We ran r²SCAN+D3(BJ) on 1T-hafnium(IV) selenide and found that its V/N is 25 A^3/atom. When Sn3SeS5 (P3m1) (+1.5% biaxial strain in the (0001) plane) is calculated with r²SCAN+D3(BJ), the V/N is 24 A^3/atom. When hexagonal ZrSiC$_2$ (P6$_3$mc) is calculated with r²SCAN, the V/N is 13 A^3/atom. When rhombohedral TiHfOS (R3m) is calculated with MACE-MPA-0 (machine-learned potential), the V/N is 13 A^3/atom. We ran GGA-PBEsol on B3PAsSb (P3m1) (-2.25% biaxial strain in the (0001) plane) and found that its V/N is 14 A^3/atom. We ran r²SCAN-L on CrB-type ScSi (Cmcm) (at 7.5 GPa) and found that its V/N is 17 A^3/atom. When monoclinic NbTiB$_2$ (Pm) is calculated with HSE, the V/N is 11 A^3/atom. We ran r²SCAN-L on tetragonal CdAgCuGeTe$_4$ (I$\bar{4}$) and found that its V/N is 31 A^3/atom. When Ta5Au (P2/m) is calculated with PET-OMat-S (machine-learned potential), the V/N is 18 A^3/atom. Measurements on unstrained SnSe2 (P-3m1) find a volume of 25.74 Å³/atom (diffraction). We ran r²SCAN+D3(BJ) on 1T-SnSe2 (P-3m1) (+1% uniaxial strain along [0001]) and found that its V/N is 27 A^3/atom. We ran HSE on KLi2AsS4 (I-42m) and found that its V/N is 23 A^3/atom. When tetragonal MgBaAsCl (P4/nmm) is calculated with r²SCAN, the V/N is 28 A^3/atom. When tetragonal CuCd$_4$ (I4/mmm) is calculated with PET-OMat-S (machine-learned potential), the V/N is 20 A^3/atom. We ran PBEsol+D3(BJ) on tetragonal SnHgAgCuS$_4$ (I$\bar{4}$) and found that its V/N is 22 A^3/atom. We ran MACE-MPA-0 (machine-learned potential) on orthorhombic PtIrLa (Imma) and found that its V/N is 20 A^3/atom. When orthorhombic ZrZn$_2$O$_4$ (Imma) is calculated with GGA-PBEsol, the V/N is 12 A^3/atom. We ran vdW-DF on monoclinic Al$_2$S$_3$ (dialuminum trisulfide) (C2/m) and found that its V/N is 24 A^3/atom. As measured, WN2 (R-3m) has a volume of 13.18 Å³/atom (diffraction). When hexagonal WN$_2$ (tungsten dinitride) (P$\bar{6}$m2) is calculated with r²SCAN, the V/N is 10 A^3/atom. We ran LDA on cubic CuRh$_2$Zr (Fm$\bar{3}$m) and found that its V/N is 14 A^3/atom. When Sr2CaIn3Bi6 (C2/m) is calculated with HSE, the V/N is 31 A^3/atom. We ran HSE on NaAlPb2O6 (R3) and found that its V/N is 12 A^3/atom. When tetragonal Ni$_2$HfSi$_2$ (I4/mmm) (-1% uniaxial strain along [001]) is calculated with GGA-PBEsol, the V/N is 13 A^3/atom. When cubic CrBa$_2$SbO$_6$ (Fm$\bar{3}$m) (-0.75% biaxial strain in the (111) plane) is calculated with PET-OMat-S (machine-learned potential), the V/N is 14 A^3/atom. When rhombohedral HgPbK$_2$Cl$_6$ (R3) is calculated with PET-MAD-S 1.6 (machine-learned potential), the V/N is 31 A^3/atom.